Simulation summary

F1 I5 P3 Rh3 in P31m / PET-MAD-S 1.6+D3(BJ) (machine-learned potential) / elastic stiffness constant C44: 6.69 GPa / ν_VRH: 0.319
Cr1 Mo3 Nb2 in R-3m / SevenNet-0 (machine-learned potential) / volume: 16.4 Å3/atom
ordered Rb0.5Li0.5Cl in P4/nmm / r2SCAN+D3(BJ) / lowest zone-center optical phonon frequency (negative if imaginary): 41.37 cm⁻¹ / average high-frequency dielectric constant: 2.475 / directionally averaged long-wavelength refractive index: 1.573 / linear birefringence (e-ray index minus o-ray index): -0.015
C4 Mo1 Si1 V2 in P3m1, biaxially strained by -1.5% in the (0001) plane / SCAN+rVV10 / volume: 11.2 Å3/atom
O4 Sc1 Y1 in Cm / r2SCANh / theoretical minimum direct band gap: 5.176 eV
Ag1 B1 in P-3m1 / DFT (r2SCAN) / theoretical density: 7.647 g/cm³ / average nearest-neighbor distance ⟨d_NN⟩: 2.012 angstrom / lattice parameter a: 2.956 angstrom / unit cell dimension c: 6.810 angstrom / mean distance d_avg of the 4 nearest atoms from the Ag site: 2.660 angstrom
ordered Cd0.2Zn0.8S0.6Te0.4 in R3m, biaxially strained by +1.5% in the (11-20) plane / DFT (r2SCAN) / volume: 24.7 Å3/atom
Au1 Ba1 Cd3 in I4mm / DFT-PBEsol (remark: without LO-TO splitting) / highest optical phonon frequency at Γ: 135 cm⁻¹
Al2 Ga1 Hf1 in P4/mmm / SG4 / resistivity–mean free path product in the basal plane: 8.891 10⁻¹⁶ Ω m² / product of resistivity and electron mean free path along the c direction: 8.598 10⁻¹⁶ Ω m² / ν_VRH: 0.281 / longitudinal sound velocity v_l (polycrystalline): 4.930 km s⁻¹ / S-wave velocity of the polycrystalline material: 2.723 km s⁻¹ / Debye characteristic temperature from elastic data: 354.5 K
Ba3 O9 Sc4 in R-3, biaxially strained by +1.5% in the (11-20) plane / DFT (r2SCAN) / strain energy: 5.533 meV atom⁻¹ / mean in-plane stress σ_∥ (positive = tensile): 4.001 GPa
Lu1 Os2 Si2 in I4/mmm / optB88-vdW / volume: 16.5 Å3/atom
β-wolfram / DFT (r2SCAN) (remark: doubtful) / DOS within ~0.2 eV of E_F: 0.285 states/eV per atom
palmierite-type Ba3Nb2O8 in R-3m / hybrid DFT (HSE06) / theoretical VBM–CBM gap: 6.15 eV
chalcopyrite magnesium silicon arsenide / GLLB-SC / theoretical minimum direct band gap: 2.232 eV [experimental value: optical gap 1.83 eV (at an unstated temperature)]
alpha-N in Pa-3 / SevenNet-0+D3(BJ) (machine-learned potential) (remark: without LO-TO splitting) / highest optical phonon frequency at Γ: 2424 cm⁻¹ [experimental value: highest zone-centre phonon 2328 cm⁻¹ (Raman)]
Ag2 Ga2 La1 Mg1 in P-3m1 / DFT (r2SCAN) (remark: without LO-TO splitting) / highest optical phonon frequency at Γ: 223 cm⁻¹
GaAl2As3 in I-4m2 / DFT-PBEsol / theoretical minimum direct band gap: 1.210 eV
MoRu2Ag in P4/mmm / MACE-MPA-0 (machine-learned potential) / formation enthalpy: 0.31 eV/atom
rock-salt zinc(II) oxide, uniaxial strain ε = +1% along [001] / rigid-ion Morse (force field) / lowest zone-center optical phonon frequency (negative if imaginary): 292.2 cm⁻¹
copper, ε = +2% along [110], all other strain components zero / DFT (r2SCAN) / electron-phonon coupling strength λ: 0.133 / average distance an electron travels between collisions at 300 K: 38.47 nm [experimental value: unstrained Cu (Fm-3m): electron–phonon coupling constant 0.13 (average over Fermi surface)]
Au5 Y1 in F-43m / hybrid DFT (HSE06) / lowest zone-center optical phonon frequency (negative if imaginary): 17.74 cm⁻¹
BaMg2S3 in Immm / HSEsol / theoretical minimum direct band gap: 3.211 eV
Nb1 S4 W1 in P2/m / DFT (LDA) (remark: doubtful: it includes the strain energy of another functional's geometry) / energy of mixing ΔE_mix (reference states: NbS2 and WS2, both in space group R-3m): 0.938 meV atom⁻¹
ordered Cs0.25Rb0.25Na0.5Br0.25Cl0.75 in Cm / PET-MAD-S 1.6 (machine-learned potential) / bulk elastic modulus: 18 GPa